Computed values

## cubic scandium oxide in #206
r2SCAN0 results
computed Eg (direct): 6.88 eV
lab value: band gap = 6.0 eV (cubic)

## KCu3S2 in C2/m
r2SCAN+D3 results
E_form: -0.57 eV/atom

## orthorhombic zirconium tin sulfide ZrSnS3 in #62
RPBE results
remark: it relaxed far from the starting structure; without LO-TO splitting
highest optical phonon frequency at Γ: 314 cm⁻¹
lab value: highest zone-centre phonon = 331.5 cm⁻¹ (single crystal, 5 K, Raman)

## orthorhombic strontium azide in #70, on the r2SCAN+D4 structure
DFT-r2SCAN results
optical dielectric constant: 2.84

## bunsenite (nickel oxide)
DFT-PBEsol results
unit-cell parameter a: 4.120 Å
lab value: a = 4.18 Å

## tetragonal barium lanthanum zinc oxide BaLa2ZnO5 in #140
HSE06+D3 results
unit-cell parameter a: 6.811 Å
length of lattice vector c: 11.460 Å
lab value: a = 6.91, c = 11.598 Å (diffraction)

## Mg10Si3O14(OH)4 in Pnn2
PBE0 results
E_form: -2.58 eV/atom
lab value: Mg10Si3O14(OH)4 (superhydrous B, Pnnm): formation enthalpy = -9328 kJ/mol (298 K, drop-solution calorimetry)

## alpha-Sn in Fd-3m, on the r2SCAN structure
HISS results
computed band gap Eg: 0.00 eV
lab value: band gap = 0.0 eV (α, 0 K)

## NaCl-type barium telluride
r2SCAN-L results
unit-cell parameter a: 7.031 Å
lab value: a = 6.99 Å (powder, X-ray diffraction)

## monoclinic LaSbS2Br2 in #14
r2SCANh results
unit-cell parameter a: 8.789 Å
length of lattice vector b: 9.314 Å
length of lattice vector c: 17.939 Å
angle β between lattice vectors a and c: 103.75 deg

## CdI2-type titanium dichloride
rev-vdW-DF2 results
unit-cell parameter a: 3.258 Å
length of lattice vector c: 6.276 Å
lab value: a = 3.561, c = 5.875 Å

## A15 Cr3Ga
HSE06+D3 results
volume: 14.6 Å³ per atom
lab value: volume = 12.58 Å³/atom (diffraction)

## C15 NbCo2 in #227
r2SCAN+D4 results
volume: 12.9 Å³ per atom
lab value: volume = 12.95 Å³/atom (diffraction)

## orthorhombic cesium thiocyanate in #62
r2SCAN0 results
volume: 26.6 Å³ per atom
lab value: volume = 26.31 Å³/atom (diffraction)

## monoclinic zirconium trisulfide in #11
r2SCANh results
remark: the highest of several in any direction
zone-centre longitudinal optic mode frequency: 554 cm⁻¹

## cubic silver molybdate in #227
PBE+D3 results
remark: D3 may have made this false
NAC-corrected ω_max at Γ: 839 cm⁻¹